At the r2SCAN+rVV10 level, trigonal ReTaS2Se2 [#156] shows a calculated band gap of 0.00 eV.
According to DFT-r2SCAN, rhombohedral Al6InN7 [#160] has an E_f of -1.33 eV per atom.
At the HSEsol level, tetragonal Cu2CaSiTe4 [#121] (remark: doubtful: the cell is unstable against strain in DFT) shows an isotropic shear modulus μ (Hill approximation) of 9.63 GPa, a Hill-averaged Young's modulus of 27.02 GPa, a C11 of 69.28 GPa, a C12 of 50.11 GPa, a C13 of 41.53 GPa and a C33 of 43.52 GPa.
According to DFT-HSE06, hexagonal WTi2C2Si [#186] has a D(E) averaged from about 0.4 eV below to about 0.4 eV above EF of 0.257 states/eV per atom.
According to BEEF-vdW, tetragonal ordered TaGe0.5Si1.5 [#99] has a V/N of 15.1 A^3/atom.
At the DFT-HSE06 level, monoclinic ordered Si0.5Ge0.5O2 [#9] shows a density ρ of 2.859 g/cm³, a lattice parameter a of 5.054 Å, a unit-cell parameter b of 8.943 Å, a unit cell dimension c of 8.466 Å and a β (conventional cell) of 90.10 degrees.
At the HSE06+D3 level, trigonal Al4Se3SCl4 [#156] shows a calculated band gap of 4.68 eV.
According to DFT-PBEsol, MoAs2 [C2/m] (-0.8% biaxial strain in the (001) plane) has a min. optical phonon freq. at Γ (imag. as negative) of 139.5 cm⁻¹.
At the DFT-HSE06 level, Ni3In [P63/mmc] (+4.5% biaxial strain in the (11-20) plane) (remark: doubtful) shows a V/N of 13.9 A^3/atom.
At the DFT-HSE06 level, K2MnCl4Br2 [I4/mmm] (-1.2% biaxial strain in the (001) plane) shows a lattice parameter a of 7.017 Å, a unit cell dimension c of 10.23 Å, a density ρ of 2.867 g/cm³, a ⟨dNN⟩ of 2.588 Å, a shortest bond length from K to its first coordination sphere of 3.510 Å and a longest K–X distance (X = first-shell neighbor) of 3.569 Å.
According to optB88-vdW, SrHgAsI [R-3m] has a compression modulus of 25 GPa.
According to DFT-r2SCAN, monoclinic Ga4SrO7 [#15] (under uniaxial strain of +1.5% in the [010] direction) has a static dielectric constant ε0 of 9.7.
According to DFT-PBEsol, BeCd4S2Se3 [R3m] (remark: doubtful) has a mean high-frequency relative permittivity of 7.135 and a long-wavelength refractive index n∞ averaged over polarisation directions of 2.671.
At the GFN1-xTB (tight binding) level, B2NP [I-42d] (at 1.5 GPa) shows a V/N of 8.6 A^3/atom.
According to DFT-r2SCAN, Ba4LiZn3Ge4 [I-42m] (remark: without LO-TO splitting) has an ω_max(Γ) of 350 cm⁻¹.
At the DFT-HSE06 level, A-type Lu2O3 [#164] shows a V/N of 12.8 A^3/atom. In experiments on Lu2O3 (I213), the volume is 13.94 Å³/atom (diffraction).